Simulation summary

[RPBE] chalcopyrite ZnSiAs2 in I-42d: optical permittivity ε_opt = 13.1 [lab value: electronic permittivity 10.475 (along c)]
[r2SCAN+rVV10 with independent particles and r2SCAN+rVV10's gap] rock-salt RbI in Fm-3m, on the r2SCAN+rVV10 structure: optical permittivity ε_opt = 2.99 [lab value: electronic permittivity 2.6 (square of refractive index)]
[r2SCAN] Ca3Al2Si3O12 in Ia-3d, on the r2SCAN+rVV10 structure: optical permittivity ε_opt = 3.06
[BLYP] YAlO3 in Pnma: optical permittivity ε_opt = 4.02 [lab value: electronic permittivity 3.7 (orthorhombic distorted perovskite (Pbnm), single crystal, along c, 300 K, spectroscopic ellipsometry)]
[RPBE] orthorhombic CsPbBr3: optical permittivity ε_opt = 3.94
[LDA] BaMnO3 in P63mc: optical permittivity ε_opt = 6.84
[PBE] CaSi2B2O8 in Pnma: optical permittivity ε_opt = 2.82
[PBEsol] orthorhombic GeS: optical permittivity ε_opt = 16.4 [lab value: electronic permittivity 14.8 (along c)]
[HSE06] ilmenite NiTiO3 in R-3, on the r2SCAN+rVV10 structure (remark: on the structure from r²SCAN+rVV10): optical permittivity ε_opt = 5.19
[r2SCAN] Bi4Ge3O12 in I-43d: optical permittivity ε_opt = 4.18 [lab value: electronic permittivity 4.335 (cubic eulytite, single crystal, 300 K, IR reflectivity)]
[HSE06] SrGa2O4 in P21/c: optical permittivity ε_opt = 3.02
[r2SCAN0] rock-salt SrO in Fm-3m: optical permittivity ε_opt = 3.23 [lab value: electronic permittivity 3.46]